Within DFT-r2SCAN, ordered Ba0.5Ca0.5Sn (Pmmn, No. 59) is found to have a net magnetic moment μ of 0.0 μ_B/atom.
Within DFT-r2SCAN, Al2VNbSi2 (C2, No. 5) is found to have a crystallographic density D_x of 4.79 g/cm^3, an E_compound − E_competing phases of 140 meV atom⁻¹, an E_coh of 4.97 eV atom⁻¹ and a density of states at the Fermi level of 0.29 per eV per atom.
Within r2SCAN+U, a (01-18) slab of Ni4SrO8 (R-3m, No. 166) is found to have a surface energy per unit area of 0.9 J/m².
Ir2MgSc (Fm-3m, No. 225) was studied in DFT-r2SCAN, where its crystallographic density D_x equals 12.03 g/cm^3, its E_compound − E_competing phases equals 10 meV atom⁻¹, its E_coh equals 5.76 eV atom⁻¹ and its density of states at the Fermi level equals 0.40 per eV per atom.
Within r2SCAN, with faces that a learned potential relaxed and DFT didn't, ZnGa2GeAs4 (I-4) is found to have an E_f (5 nm NP, from slabs relaxed by MLIP, not DFT) of -0.168 eV atom⁻¹.
Within DFT-r2SCAN, Al2Cu3NiTi2 (Pn-3m, No. 224) is found to have a net magnetic moment μ of 0.0 μ_B/atom.
Within DFT-r2SCAN, SnMg3Li2P4 (I-42m, No. 121) (spin-unpolarized) is found to have a mean atomic volume of 21 Å³/atom.
CaLuScZrS6 (C2) was studied in DFT-r2SCAN, where its mean atomic volume equals 24 Å³/atom.
Within DFT-r2SCAN, the (201) surface of La6Rh5 (Pnnm) is found to have a surface energy per unit area of 1.0 J/m².
Within DFT-r2SCAN, a neutral N vacancy in ZnSi2N2 (Pbca) is found to have a change in net magnetic moment per vacancy of 0.00 μB.
SnAg2Ca6Te3 (C2/m, No. 12) was studied in r2SCAN+rVV10, where its crystallographic density D_x equals 4.20 g/cm^3, its E_compound − E_competing phases equals 201 meV atom⁻¹ and its E_coh equals 3.57 eV atom⁻¹.
Pd9Nb2Y (I4/mmm, No. 139) was studied in DFT-r2SCAN, where its mean atomic volume equals 16 Å³/atom.
InBiSe3 (R3m, No. 160) was studied in G0W0 with spin-orbit coupling, where its calculated energy band gap equals 0.8 eV. Measurements on InBiSe3 (alloy, R-3m) find a band gap of 0.85 eV (film, optical).
Within DFT-r2SCAN, As2O5 (C2/c) is found to have a calculated energy band gap of 2.7 eV.
NbMo3O11 (R3m) was studied in DFT-r2SCAN (remark: the magnetic order is undecided), where its net magnetic moment μ equals 0.1 μ_B/atom.
Al6Ag2AsP3S4 (P2/m, No. 10) was studied in derived from a search for surface states (r2SCAN) (remark: may differ on a face or cut of like energy), where its semi-local surface gap normalised to the bulk value, E_g,surf/E_g,bulk equals 100 %.